Ca2InGaN2 (calcium indium gallium nitride) [No. 99] (under 3 GPa) was studied in r2SCAN meta-GGA, where its average volume per atom equals 16 A^3/atom.

the Mg-Rh compound MgRh5 [No. 155] (-2.4% biaxial strain parallel to (0001)) was studied in DFT (PBEsol), where its average volume per atom equals 13 A^3/atom.

Ag2MgHgF6 [R-3] was studied in r2SCAN meta-GGA, where its average volume per atom equals 14 A^3/atom.

Measurements on YAg (Pm-3m) find a volume of 23.52 Å³/atom (diffraction). Within r2SCAN meta-GGA, the Y-Ag compound YAg [No. 221] is found to have an average volume per atom of 24 A^3/atom.